NTiZr3 (Pm-3m) by PBEsol+DMFT → max. long-lived d moment (PM state) 0.443 μ_B, largest instantaneous d-shell magnetic moment 1.694 μ_B, effective mass enhancement 1.215
C3H6N6O5 (P21/c), under 6 GPa by r²SCAN+D3(BJ) → average volume per atom 7.9 A^3/atom [experiment: C3H6N6O5 (P21/c) at ambient pressure: volume 9.64 Å³/atom (173 K, diffraction)]